First-principles data

2H-LiTaS2 (P63/mmc) by r2SCAN meta-GGA => unit-cell edge length a 3.348 Å, unit-cell parameter c 12.90 Å, ρ 6.686 g cm⁻³, average nearest-neighbor distance 2.505 Å, minimum first-shell distance around S 2.492 Å, longest S bond length in the first coordination shell 2.542 Å
PtS2O8 (C2/m) by r2SCAN+rVV10 => isotropic shear modulus μ (Hill approximation) 12.86 GPa, VRH-averaged elastic modulus E 33.03 GPa, Hill-averaged Poisson ratio 0.284
Pb3MgSe4 (R-3m), +1.5% uniaxial strain along [1-100], other dimensions held by r2SCAN meta-GGA => me* 0.25 m₀
Cu₂FeAlO₄ (P3̄m1) by r2SCAN meta-GGA (remark: doubtful: it includes the strain energy of another functional's geometry) => ΔEf -1.67 eV per atom
AgZn₅ (Cmmm) by SOGGA => bulk modulus 101 GPa
WMo₄ (C2/m) by EAM (force field) => mean atomic volume 15.7 Å^3/atom
L12 FePt3 (Pm-3m) by DFT-LDA (remark: not the ground state) => density of electronic states g(E) within roughly 0.2 eV on either side of the Fermi level 1.289 states/eV per atom, Fermi-surface average of vF 3.011 10⁵ m/s, spin polarisation near the Fermi level -41.55 %, largest atomic spin magnetic moment 2.984 μ_B, magnetocrystalline anisotropy energy (positive for an easy axis) 0.000 meV/atom, E_MCA/V (easy axis positive) 0.000 MJ/m³; vs measured: ordered moment 3.3 μB (for Fe, neutron diffraction); FePt3 (chemically disordered, Fm-3m): magnetic anisotropy constant 0.006 MJ/m³ (film, uniaxial Ku, disordered by ion irradiation)
BaSn (P63/mmc) by r2SCAN meta-GGA => ρ 4.871 g cm⁻³, average nearest-neighbor distance 3.359 Å, unit-cell edge length a 5.727 Å, unit-cell parameter c 6.145 Å, average of the 8 shortest interatomic distances from the Sn site 3.503 Å